{"compound": "SrLaCuO₄", "space_group": "Cmmm, #65", "method": "PBEsol", "remark": "doubtful: the average over energy may be far from the value at the Fermi level itself, and can even change the other way", "density of states within about 0.4 eV of the Fermi energy [states/eV per atom]": 0.259}
{"compound": "bcc Ta", "method": "r2SCAN", "average volume per atom [A^3/atom]": 18, "measured": "volume = 18.01 Å³/atom (diffraction)"}
{"compound": "4H-Si", "space_group": "P6₃/mmc, #194", "method": "r2SCAN", "B0 [GPa]": 98, "measured": "Si (Fd-3m): bulk modulus = 98.8 GPa (isothermal)"}
{"compound": "GeC₃O₈", "space_group": "C2, #5", "system": "+3% [100] uniaxial strain", "method": "PBEsol", "average volume per atom [A^3/atom]": 9}
{"compound": "AlB2-type YB₂", "space_group": "P6/mmm, #191", "method": "MACE-MPA-0 (machine-learned potential)", "remark": "without LO-TO splitting", "highest Γ-point phonon frequency [cm^-1]": 597}
{"compound": "pre-perovskite PbTiO3", "space_group": "I4/m", "system": "-2% uniaxial strain along [001]", "method": "PBE", "mean transverse strain ε_trans [%]": 0.990}
{"compound": "Ba₂AlTaO₆", "space_group": "P4/mmm, #123", "method": "PBEsol", "remark": "doubtful", "ε∞ (isotropic average)": 4.989, "static refractive index n(0) averaged over directions": 2.234}
{"compound": "MnSiSb₂", "space_group": "P3m1, #156", "system": "(0001) in-plane biaxial strain of +3%", "method": "PBE", "theoretical band gap [eV]": 0.0}
{"compound": "ZnIn2Te4", "space_group": "I-4", "system": "-0.5% biaxial strain in the (001) plane", "method": "revPBE+D3(BJ)", "theoretical band gap [eV]": 1.1, "measured": "unstrained ZnIn2Te4 (I-4): band gap = 1.4 eV (roughly, a direct gap, at an unstated temperature, by optical absorption)"}
{"compound": "GaAl₅N₆", "space_group": "P3m1, #156", "method": "PET-OMat-S (machine-learned potential)", "formation energy from the elements [eV/atom]": -1.3}
{"compound": "MnP-type NiGe", "method": "PET-OMat-S (machine-learned potential)", "formation energy from the elements [eV/atom]": -0.3}
{"compound": "Nb₄Pd₃P₈", "space_group": "P-4m2, #115", "system": "under 3 GPa pressure", "method": "AM05", "theoretical band gap [eV]": 0.0}
{"compound": "GeSi3", "space_group": "Pmc21", "system": "+2.25% shear strain between [001] and [100]", "method": "r2SCAN", "mean NN distance [Å]": 2.358, "min. Ge–1NN distance [Å]": 2.385, "longest Ge bond length in the first coordination shell [Å]": 2.412}
{"compound": "violarite (FeNi2S4)", "space_group": "Fd-3m", "system": "-1% biaxial strain in the (110) plane", "method": "PET-MAD-S 1.6 (machine-learned potential)", "energy relative to the unstrained structure [meV/atom]": 2.072, "average in-plane normal stress (+ tensile, − compressive) [GPa]": -2.335}
{"compound": "Cd₃SeTe₂", "space_group": "I-4m2, #119", "system": "under 3 GPa pressure", "method": "bond-order (force field)", "average volume per atom [A^3/atom]": 30}
{"compound": "Co₃Rh", "space_group": "P-6m2, #187", "method": "PBEsol", "product of resistivity and electron mean free path in the ab plane [10⁻¹⁶ Ω m²]": 6.356, "product of resistivity and electron mean free path along the c direction [10⁻¹⁶ Ω m²]": 7.311}